DFT results

TaTiSi [F-43m]
functional: MACE-MPA-0 (machine-learned potential)
volume: 18.3 Å³ per atom

Fe2CoGa [Fm-3m]
functional: PBEsol
unit cell dimension a: 5.661 Å
D_calc: 8.798 g/cc
average nearest-neighbor distance ⟨dNN⟩: 2.451 Å
experimental value: a = 5.767 Å (diffraction)